DFT results

Q: What does vdW-DF2 give for chalcopyrite MnGeP2?
A: The cell volume per atom is 22.1 A^3/atom.

Q: What does vdW-DF2 give for CsCl-type RuSc?
A: The cell volume per atom is 17.6 A^3/atom.
As measured, it has a volume of 16.43 Å³/atom (diffraction).